## Co3Cr2Sn2 (No. 160), (0001)-plane biaxial strain: +1%
CHGNet 0.3.0 (machine-learned potential) results
E_strained − E_unstrained: 1.413 meV per atom
mean in-plane stress σ_∥ (positive = tensile): 1.447 GPa

## RhRu7 (No. 187), at a pressure of 10 GPa
PBEsol results
mean density of states in a window of roughly ±0.2 eV centred on E_F: 1.363 states/eV per atom

## CoIn3Pt2 (No. 164)
LDA results
remark: doubtful: it includes the strain energy of another functional's geometry
formation enthalpy: -0.15 eV atom⁻¹

## CaPd4O8 (R-3m)
HSE06 results
mean density of states in a window of roughly ±0.4 eV centred on E_F: 0.540 states/eV per atom

## Pb4Se3SnTe2 (No. 160), (11-20)-plane biaxial strain: +0.75%
PET-OMat-S (machine-learned potential) results
volume per atom: 32.0 A^3/atom

## trigonal BaSi2, uniaxial strain ∥ [1-100]: -3%
r²SCAN results
cell parameter a: 3.974 Å
cell length c: 5.414 Å
mass density: 4.254 g/cm3
mean distance to the closest neighbouring atom: 2.699 Å
shortest Si–neighbor distance in the first coordination shell: 2.400 Å
maximum distance from Si to its first-shell neighbors: 2.431 Å
experiment: BaSi2 (high-pressure form, EuGe2 type, P-3m1): density 4.26 g/cm³; unstrained BaSi2 (P-3m1): a = 4.047, c = 5.33 Å (diffraction)

## Hg4S2SnTe3 (No. 107)
PBEsol results
mean density of states in a window of roughly ±0.2 eV centred on E_F: 0.383 states/eV per atom

## cinnabar HgTe, uniaxial strain ∥ [0001]: -1.2%
PBEsol results
volume per atom: 29.9 A^3/atom
experiment: unstrained HgTe (F-43m): volume 33.70 Å³/atom (diffraction)

## NbSe4W (No. 8)
LDA results
mean density of states in a window of roughly ±0.2 eV centred on E_F: 0.505 states/eV per atom

## Ag3AuIn5Sn3 (No. 8)
r²SCAN results
mass density: 8.220 g/cm3
mean distance to the closest neighbouring atom: 2.869 Å
cell parameter a: 9.381 Å
unit-cell parameter b: 9.372 Å
cell length c: 8.151 Å
interaxial angle β in the conventional cell: 125.1 deg

## HfMn2Ni9 (No. 123)
r²SCAN results
mean density of states in a window of roughly ±0.4 eV centred on E_F: 0.592 states/eV per atom
DOS spin polarization near E_F: -26.06 %
maximum local spin moment: 3.703 Bohr magnetons

## MgHg6Te7 (R3m)
HSE06 results
theoretical band gap: 0.17 eV

## Co4AlB (I422), spins 120° spiral
SOGGA results
net magnetization: 0.00 Bohr magnetons per atom

## Ca4RhIn3 (Pmm2)
SevenNet-l3i5 (machine-learned potential) results
volume per atom: 28.4 A^3/atom

## Co2NiCuAl4 (Amm2)
HSE06 results
volume per atom: 11.7 A^3/atom

## Cr3NPt (No. 115)
HSE06 results
net magnetization: 0.00 Bohr magnetons per atom

## Cd3MgSe6Zn2 (No. 156)
WC results
theoretical band gap: 0.75 eV

## NiTa7 (No. 139), at a pressure of 3 GPa
MS-PBEl results
mean density of states in a window of roughly ±0.2 eV centred on E_F: 0.713 states/eV per atom

## GeO8ScSiTa (No. 119), (001)-plane biaxial strain: +2.4%
r2SCAN+rVV10 results
remark: doubtful
conduction-band effective mass: 2.38 m₀

## Cu2GeTe3 (No. 44), +1% strain along the [001] axis, no transverse cell relaxation
LDA results
mean density of states in a window of roughly ±0.2 eV centred on E_F: 0.187 states/eV per atom

## MoTa11 (No. 71)
PET-MAD-S 1.6 (machine-learned potential) results
volume per atom: 17.9 A^3/atom

## Co2Lu3Zn (No. 123), lattice fixed to that of Y3Co2Zn
r²SCAN results
mean density of states in a window of roughly ±0.2 eV centred on E_F: 0.621 states/eV per atom
DOS spin polarization near E_F: 15.20 %
G_Hill: 40.26 GPa
Hill-averaged Young's modulus: 96.35 GPa
stiffness matrix element C11: 117.5 GPa
stiffness matrix element C12: 18.26 GPa

## GeLa (No. 194), starting model isostructural with NiAs
BEEF-vdW results
remark: doubtful
⟨v_F⟩: 2.909 10⁵ m/s

## Fe7Pt (No. 139)
SevenNet-0 (machine-learned potential) results
remark: without LO-TO splitting
maximum zone-center phonon frequency (no LO-TO splitting): 235 cm-1